Computed values

- HfMo5Ta4 in No. 123: DFT (r2SCAN) dNN(Ta–Mo) 2.77 Å, dNN(Hf–Mo) 2.87 Å
- GaGeNb4 in No. 124: DFT (r2SCAN) volume 17 Å³/atom
- Fr2NbSCl5 in I4mm: r2SCAN+rVV10 shifted to the HSE06 gap zero-frequency electronic refractive index 1.96, electronic part of the relative permittivity (εel) 3.83, refractive index n (λ = 589 nm) 2.04, double refraction at long wavelengths 0.173, Δn at 589 nm 0.231, Abbe number 14
- Ti4Bi2P in I4/mcm: DFT (r2SCAN) Re(ε) at 633 nm 1.0, imaginary part of the dielectric function at 633 nm 22
- Br3NbTe in No. 13: r2SCAN+rVV10 computed smallest valence-to-conduction band separation at the same k-point 0.98 eV, computed band gap including spin-orbit coupling 0.87 eV
- Cs2NpSnS4 in P2/m: r2SCAN+rVV10 shifted to the HSE06 gap computed absorption edge offset above Eg 0.07 eV, photon energy at which the direct absorption coefficient reaches 10 μm⁻¹ 3.16 eV, direct-transition absorption coefficient α(589 nm) 5.0 per μm, theoretical maximum power conversion efficiency of a 0.5 μm thick solar cell from direct absorption 30.8 %
- CoSi in No. 62: DFT (r2SCAN) ratio of bulk to shear moduli (K/G) 1.43, longitudinal speed of sound 7.71 km/s, transverse sound velocity 4.64 km/s, average sound speed v_avg 5.13 km/s, θD 677 K, minimum lattice thermal conductivity κ_min 1.9 W m-1 K-1 [lab value: CoSi (P213): Debye temperature = 625 K (single crystal, from elastic constants, from measured low-temperature elastic constants)]
- Ho(C2O4)F·4H2O in No. 15: r2SCAN+rVV10 (remark: 4f levels left out) ΔE_hull 43 meV/atom, mass density 2.76 g/cc
- Mg3Ag2Zn2Ga4 in P-3m1: DFT (r2SCAN) reflectance (λ = 450 nm) 69 %, reflectance (λ = 550 nm) 70 %, reflectance (λ = 633 nm) 65 %, reflectance (λ = 650 nm) 65 %
- Au2MgScZn2 in No. 164: DFT (r2SCAN) total DOS at the Fermi energy calculated with SOC 0.45 per eV per atom
- Co2PSn in No. 59: DFT (r2SCAN) Co 3d contribution to N(EF) in states per eV per Co atom 0.60, Sn 5s contribution to N(EF) in states per eV per Sn atom 0.047, Sn 5p contribution to N(EF) in states per eV per Sn atom 0.16, P 3p contribution to N(EF) in states per eV per P atom 0.20
- C13H23ClO in No. 4: r2SCAN + SOC valence-band spin splitting 0.00 meV, spin-orbit-induced spin splitting in the conduction band 0.00 meV